Computed values

Crystal	Symmetry	System	Method	Remark	Volume [Å^3/atom]	experimental value
rock-salt barium selenide	#225	-	r²SCAN	-	36.7	volume 35.94 Å³/atom (diffraction)
Ga4InAl2N7	#160	-	PET-MAD-S 1.6 (machine-learned potential)	-	9.5	-
La2Pd2PBiO2	P4mm	at 2.5 GPa	r²SCAN	-	19.2	-
rutile ruthenium oxide	-	(110)-plane biaxial strain: +3%	SevenNet-l3i5 (machine-learned potential)	-	11.2	unstrained RuO2 (P42/mnm): volume 10.46 Å³/atom (diffraction)
Co2ZnSn	#139	-	GGA-PBEsol	-	12.9	-
In2AlN3	P-3m1	-	GGA-PBEsol	-	11.1	-
Nb2PtAu	I4/mmm	-	r²SCAN+rVV10	-	16.5	-
Ru2Cu2Zn3Cd	#69	(001)-plane biaxial strain: +2%	vdW-DF3-opt1	-	13.9	-
ReSSe	#156	-	rVV10	doubtful: two programs disagree under rVV10	19.5	-
In2Al2AsSb3	#115	-	rev-vdW-DF2	-	31.6	-
CdZnPbO4	#74	-	PET-OMat-S (machine-learned potential)	-	14.1	-
Mg4Cu3AgAl4	P2/m	-	GGA-PBEsol	-	16.1	-
TaCo5	#65	-	SevenNet-l3i5 (machine-learned potential)	-	11.7	-
Sr2Ag3Al	#8	-	HSE	-	26.1	-
Y3CdAl3Ge2	#189	-	HSE	-	20.9	-
AlF3	Pm-3m	-	LDA	-	11.3	AlF3 (R-3c): volume 10.92 Å³/atom (diffraction)
Ta2VFeCo2	#12	-	HSEsol	-	12.5	-
Si5GeSn4	#160	at 2 gigapascals	HSE	-	25.2	-
ScZrAuZn	#99	-	GGA-PBEsol	-	18.4	-
Li7TaO6	R3	-0.75% biaxial strain in the (11-20) plane	SevenNet-0 (machine-learned potential)	-	9.5	-
wurtzite CdS	P63mc	+2% uniaxial strain along [11-20]	Stillinger-Weber (force field)	-	25.1	unstrained CdS (P63mc): volume 25.12 Å³/atom (diffraction)
Ag5Sn	C2	-3% biaxial strain in the (100) plane	PET-MAD-S 1.6 (machine-learned potential)	-	17.9	-
HfZrAl2	#38	-	GGA-PBEsol	-	18.9	-
hexagonal close-packed aluminum	-	-1.6% uniaxial strain parallel to [0001]	HSE	-	16.3	unstrained Al (Fm-3m): volume 16.60 Å³/atom (diffraction)